First-principles data

hexagonal U2Zr [P6/mmm] was studied in DFT (PBEsol), where its c13 equals 52.11 GPa, its c33 equals 242.0 GPa, its c44 equals 95.90 GPa, its ν (Hill average) equals 0.223, its polycrystalline longitudinal sound velocity equals 3.829 km/s and its transverse elastic wave velocity in the polycrystal equals 2.286 km/s.

Al4PAsSb2 [Cm] (-1.5% uniaxial strain along [001]) was studied in HSE06 hybrid DFT, where its computed smallest direct gap equals 1.690 eV, its harmonic average of the effective mass of holes over crystal directions equals 0.255 m0, its E_strain equals 1.862 meV/atom and its uniaxial stress (tension positive) equals -1.543 GPa.

Within SevenNet-l3i5+D3(BJ) (machine-learned potential), hexagonal Cl2FLa [P63/mmc] is found to have a cell volume per atom of 23.9 A^3/atom.

Within r2SCAN meta-GGA, triclinic Ag2GaS4Sc [P1] is found to have a cell volume per atom of 22.8 A^3/atom.

Pb3Hg2S4Se [R3m] was studied in PET-OMat-S (machine-learned potential) (remark: without LO-TO splitting), where its highest-frequency Γ mode without LO–TO splitting equals 225 cm-1.

TiNb2AlC2 [P63/mmc] (on the lattice of TiMo2AlC2) was studied in r2SCAN+SOC, where its computed VBM–CBM gap equals 0.00 eV.

orthorhombic Al10MoNb2Pt2W [Fmm2] was studied in PET-OMat-S (machine-learned potential), where its cell volume per atom equals 15.6 A^3/atom.

Within DFT (PBEsol), tetragonal AuIr3 [P4/mmm] is found to have a mean density of states in a window of roughly ±0.2 eV centred on E_F of 0.783 states/eV per atom, an avg. Fermi velocity v_F of 5.365 10⁵ m/s and a total energy with respect to the I4/mmm structure of -140.6 meV/atom.

hexagonal GeInSb [P63mc] was studied in TM, where its formation enthalpy equals 0.07 eV per atom.

3R-Se2Ta (under 2 GPa pressure) was studied in r2SCAN+D3(BJ), where its cell volume per atom equals 21.2 A^3/atom. In experiments on Se2Ta (P63/mmc) at ambient pressure, the volume is 21.67 Å³/atom (diffraction).

Within r2SCAN+D3(BJ), monoclinic C2H6Zn [P21/c] (under 2 GPa pressure) is found to have a conduction-band effective mass of 0.94 m0.

Within EAM (force field), TiPt3Ag2 [Cmmm] (remark: doubtful: it relaxed to a cell whose proportions differ from the given one's by over 8%) is found to have a lowest Γ-point phonon frequency excluding acoustic modes (imaginary reported as negative) of 84.83 cm-1.